First-principles data

| compound | space group | case | method | remark | result | experimental value |
|---|---|---|---|---|---|---|
| Hf2GeSiO8 | Pm | - | MACE-MPA-0 (machine-learned potential) | - | Voigt–Reuss–Hill shear modulus 109.9 GPa; polycrystalline Young's modulus (Hill) 280.8 GPa; νH 0.277; polycrystalline P-wave velocity 6.864 km/s; polycrystalline shear wave velocity 3.811 km/s; elastic Debye temperature θD 573.4 K | - |
| Mn-Co-Ni compound MnCoNi6 | P4/mmm | - | PET-OMat-S (machine-learned potential) | - | Voigt–Reuss–Hill shear modulus 91.13 GPa; polycrystalline Young's modulus (Hill) 234.1 GPa; stiffness matrix element C11 253.1 GPa; stiffness matrix element C12 144.7 GPa; stiffness matrix element C13 145.2 GPa; stiffness matrix element C33 251.9 GPa | - |
| LaFe3Si2 (lanthanum iron silicide) | P6/mmm | - | PET-OMat-S (machine-learned potential) | not the ground state | Voigt–Reuss–Hill shear modulus 57.61 GPa; polycrystalline Young's modulus (Hill) 148.6 GPa; stiffness matrix element C11 174.2 GPa; stiffness matrix element C12 82.88 GPa; stiffness matrix element C13 92.32 GPa; stiffness matrix element C33 176.8 GPa | - |
| Mg3InAlO6 (magnesium indium aluminum oxide) | R3m | - | SevenNet-l3i5 (machine-learned potential) | - | Voigt–Reuss–Hill shear modulus 53.97 GPa; polycrystalline Young's modulus (Hill) 142.5 GPa; stiffness matrix element C11 206.9 GPa; stiffness matrix element C12 104.2 GPa; stiffness matrix element C13 85.69 GPa; stiffness matrix element C33 223.2 GPa | - |
| face-centered cubic Ir | - | - | PET-MAD-S 1.6 (machine-learned potential) | - | Voigt–Reuss–Hill shear modulus 180.8 GPa; polycrystalline Young's modulus (Hill) 444.2 GPa; stiffness matrix element C11 471.1 GPa; stiffness matrix element C12 173.7 GPa; stiffness matrix element C44 205.9 GPa; νH 0.229 | shear modulus = 209 GPa (fcc), Young's modulus = 530 GPa, C11 = 600 GPa (fcc, single crystal, 298 K), C12 = 242 GPa (single crystal, 300 K), C44 = 256 GPa (single crystal, 300 K), Poisson's ratio = 0.26 |
| Ge3C | P63mc | - | GFN1-xTB (tight binding) | - | Voigt–Reuss–Hill shear modulus 31.60 GPa; polycrystalline Young's modulus (Hill) 85.34 GPa; stiffness matrix element C11 124.8 GPa; stiffness matrix element C12 86.38 GPa; stiffness matrix element C13 58.70 GPa; stiffness matrix element C33 205.6 GPa | - |
| BaSrSnTiO6 | Pmmm | - | rigid-ion Morse (force field) | - | Voigt–Reuss–Hill shear modulus 90.89 GPa; polycrystalline Young's modulus (Hill) 229.2 GPa | - |
| cubic GeTe | Fm-3m | - | LDA | - | Voigt–Reuss–Hill shear modulus 48.81 GPa; polycrystalline Young's modulus (Hill) 114.3 GPa; stiffness matrix element C11 176.8 GPa; stiffness matrix element C12 -1.42 GPa; stiffness matrix element C44 31.86 GPa | GeTe (R3m): shear modulus = 20 GPa (resonant ultrasound spectroscopy at room temperature), Young's modulus = 50.9 GPa (resonant ultrasound spectroscopy at room temperature) |
| Ta3Nb4N7 (tantalum niobium nitride) | I4/mmm | I4/mmm order with 57% unlike pairs | PET-OMat-S (machine-learned potential) | - | Voigt–Reuss–Hill shear modulus 105.7 GPa; polycrystalline Young's modulus (Hill) 283.6 GPa; stiffness matrix element C11 471.7 GPa; stiffness matrix element C12 338.0 GPa; stiffness matrix element C13 151.6 GPa; stiffness matrix element C33 494.6 GPa | - |
| ordered Sn0.2Si0.8C | I-4m2 | - | PET-OMat-S (machine-learned potential) | - | Voigt–Reuss–Hill shear modulus 151.4 GPa; polycrystalline Young's modulus (Hill) 357.1 GPa; stiffness matrix element C11 423.1 GPa; stiffness matrix element C12 21.89 GPa; stiffness matrix element C13 112.7 GPa; stiffness matrix element C33 331.2 GPa | - |
| rock-salt SnS | - | on the lattice of SnSe | SevenNet-l3i5 (machine-learned potential) | - | Voigt–Reuss–Hill shear modulus 20.00 GPa; polycrystalline Young's modulus (Hill) 50.33 GPa; stiffness matrix element C11 72.61 GPa; stiffness matrix element C12 15.83 GPa; stiffness matrix element C44 15.76 GPa; νH 0.259 | unstrained SnS (Pnma): shear modulus = 23.11 GPa (polycrystal, 97% dense, ultrasonic speeds), Young's modulus = 39.6 GPa (ultrasonic pulse echo), Poisson's ratio = 0.37 (ultrasonic pulse echo) |
| Na-Au-Tl compound Na4AuTl3 | P-4m2 | - | PET-OMAD-S (machine-learned potential) | - | Voigt–Reuss–Hill shear modulus 9.45 GPa; polycrystalline Young's modulus (Hill) 25.43 GPa; stiffness matrix element C11 48.17 GPa; stiffness matrix element C12 9.86 GPa; stiffness matrix element C13 25.92 GPa; stiffness matrix element C33 28.07 GPa | - |
| ordered Si0.5Sn0.5 | P-6m2 | - | LDA | - | Voigt–Reuss–Hill shear modulus 42.54 GPa; polycrystalline Young's modulus (Hill) 105.0 GPa; stiffness matrix element C11 131.5 GPa; stiffness matrix element C12 38.96 GPa; stiffness matrix element C13 25.15 GPa | - |
| InGa3S4 | P3m1 | - | PET-MAD-S 1.6+D3(BJ) (machine-learned potential) | - | Voigt–Reuss–Hill shear modulus 21.55 GPa; polycrystalline Young's modulus (Hill) 54.33 GPa; stiffness matrix element C11 107.6 GPa; stiffness matrix element C12 34.67 GPa; stiffness matrix element C13 11.82 GPa; stiffness matrix element C33 46.38 GPa | - |
| NaCaBO3 | C2/c | - | SevenNet-l3i5+D3(BJ) (machine-learned potential) | - | Voigt–Reuss–Hill shear modulus 27.92 GPa; polycrystalline Young's modulus (Hill) 73.62 GPa; νH 0.319; polycrystalline P-wave velocity 6.153 km/s; polycrystalline shear wave velocity 3.175 km/s; elastic Debye temperature θD 460.0 K | - |
| Pd-Ni-Sn compound PdNi5Sn2 | Pmm2 | - | PET-OMat-S (machine-learned potential) | - | Voigt–Reuss–Hill shear modulus 51.05 GPa; polycrystalline Young's modulus (Hill) 138.4 GPa; νH 0.356; polycrystalline P-wave velocity 4.832 km/s; polycrystalline shear wave velocity 2.287 km/s; elastic Debye temperature θD 321.3 K | - |
| ordered Mg0.75Zn0.25O | P4/mmm | - | PET-OMat-S+D3(BJ) (machine-learned potential) | - | Voigt–Reuss–Hill shear modulus 109.7 GPa; polycrystalline Young's modulus (Hill) 270.1 GPa; relative total energy (R-3m phase taken as zero) -0.56 meV per atom; νH 0.232; polycrystalline P-wave velocity 8.431 km/s; polycrystalline shear wave velocity 4.983 km/s | - |
| CuSnO3 | Pca21 | - | MACE-MPA-0 (machine-learned potential) | - | Voigt–Reuss–Hill shear modulus 58.62 GPa; polycrystalline Young's modulus (Hill) 153.1 GPa; νH 0.305; polycrystalline P-wave velocity 5.559 km/s; polycrystalline shear wave velocity 2.942 km/s; elastic Debye temperature θD 436.4 K | - |
| Tl2SnF6 (thallium tin fluoride) | P-3m1 | - | PBE | - | Voigt–Reuss–Hill shear modulus 6.42 GPa; polycrystalline Young's modulus (Hill) 17.71 GPa; stiffness matrix element C11 38.69 GPa; stiffness matrix element C12 22.90 GPa; stiffness matrix element C13 16.70 GPa | - |
| TiGe (titanium germanide) | F-43m | on the lattice of SnGe | PBEsol | - | Voigt–Reuss–Hill shear modulus 4.70 GPa; polycrystalline Young's modulus (Hill) 13.41 GPa; stiffness matrix element C11 34.54 GPa; stiffness matrix element C12 28.02 GPa; stiffness matrix element C44 6.01 GPa | - |
| CdI2-type MgCl2 | - | - | PBE+D4 | - | Voigt–Reuss–Hill shear modulus 11.80 GPa; polycrystalline Young's modulus (Hill) 29.72 GPa; stiffness matrix element C11 72.06 GPa; stiffness matrix element C12 18.59 GPa; stiffness matrix element C13 6.07 GPa | - |
| diamond-cubic Ge | Fd-3m | - | PW91 | - | Voigt–Reuss–Hill shear modulus 41.94 GPa; polycrystalline Young's modulus (Hill) 101.9 GPa; relative total energy (P43212 phase taken as zero) -143.2 meV per atom; νH 0.214; empirical-model Hv 6.333 GPa; polycrystalline P-wave velocity 4.804 km/s | shear modulus = 53.82 GPa (cubic, 298 K), Young's modulus = 128 GPa, Poisson's ratio = 0.28, microindentation hardness = 800 kgf/mm², or 7.85 GPa (single crystal), longitudinal speed of sound = 5.41 km/s |
| HgCd3S3Se | P3m1 | - | MACE-MPA-0 (machine-learned potential) | - | Voigt–Reuss–Hill shear modulus 14.37 GPa; polycrystalline Young's modulus (Hill) 39.09 GPa; stiffness matrix element C11 65.85 GPa; stiffness matrix element C12 39.63 GPa; stiffness matrix element C13 32.15 GPa; stiffness matrix element C33 81.60 GPa | - |
| In4P2AsSb | P-42m | - | PBE | doubtful | Voigt–Reuss–Hill shear modulus 21.54 GPa; polycrystalline Young's modulus (Hill) 56.39 GPa; stiffness matrix element C11 67.60 GPa; stiffness matrix element C12 41.81 GPa; stiffness matrix element C13 37.62 GPa; stiffness matrix element C33 73.47 GPa | - |
| Au-Cu compound AuCu3 | Pm-3m | on the lattice of AuAg3 | PET-OMat-S (machine-learned potential) | - | Voigt–Reuss–Hill shear modulus 4.87 GPa; polycrystalline Young's modulus (Hill) 13.97 GPa; stiffness matrix element C11 46.33 GPa; stiffness matrix element C12 29.96 GPa; stiffness matrix element C44 3.39 GPa | unstrained AuCu3 (fcc, Fm-3m): Young's modulus = 114.74 GPa (polycrystal) |
| In3GaYN5 (indium gallium yttrium nitride) | R3m | - | PET-OMat-S (machine-learned potential) | - | Voigt–Reuss–Hill shear modulus 39.86 GPa; polycrystalline Young's modulus (Hill) 107.6 GPa; stiffness matrix element C11 186.8 GPa; stiffness matrix element C12 83.18 GPa; stiffness matrix element C13 80.48 GPa; stiffness matrix element C33 218.3 GPa | - |
| MgGaCH | P4/mmm | - | SevenNet-l3i5 (machine-learned potential) | - | Voigt–Reuss–Hill shear modulus 37.01 GPa; polycrystalline Young's modulus (Hill) 101.7 GPa; stiffness matrix element C11 232.5 GPa; stiffness matrix element C12 79.94 GPa; stiffness matrix element C13 94.56 GPa; stiffness matrix element C33 207.5 GPa | - |
| ordered InP0.875Sb0.125 | Cm | - | PET-OMat-S (machine-learned potential) | - | Voigt–Reuss–Hill shear modulus 28.30 GPa; polycrystalline Young's modulus (Hill) 72.14 GPa | - |
| AlBNSb | P-6m2 | - | PET-MAD-S 1.6+D3(BJ) (machine-learned potential) | - | Voigt–Reuss–Hill shear modulus 40.42 GPa; polycrystalline Young's modulus (Hill) 102.1 GPa; stiffness matrix element C11 344.4 GPa; stiffness matrix element C12 145.8 GPa; stiffness matrix element C13 9.42 GPa; stiffness matrix element C33 29.02 GPa | - |
| w-BN | P63mc | - | MACE-MPA-0 (machine-learned potential) | - | Voigt–Reuss–Hill shear modulus 316.1 GPa; polycrystalline Young's modulus (Hill) 751.1 GPa; stiffness matrix element C11 864.1 GPa; stiffness matrix element C12 194.4 GPa; stiffness matrix element C13 126.1 GPa; stiffness matrix element C33 990.0 GPa | BN (cubic, F-43m): shear modulus = 409 GPa; BN (α, P63/mmc): Young's modulus = 84.83 GPa (ceramic, 298 K, hot-pressed, parallel to pressing direction) |
| BiSb3S6 | R3m | - | SevenNet-l3i5+D3(BJ) (machine-learned potential) | - | Voigt–Reuss–Hill shear modulus 21.09 GPa; polycrystalline Young's modulus (Hill) 54.92 GPa; stiffness matrix element C11 86.46 GPa; stiffness matrix element C12 36.54 GPa; stiffness matrix element C13 34.05 GPa; stiffness matrix element C33 50.35 GPa | - |
| ZnGeN2 | R3m | - | LDA | - | Voigt–Reuss–Hill shear modulus 82.83 GPa; polycrystalline Young's modulus (Hill) 215.1 GPa; stiffness matrix element C11 307.9 GPa; stiffness matrix element C12 131.7 GPa; stiffness matrix element C13 94.18 GPa; stiffness matrix element C33 343.9 GPa | - |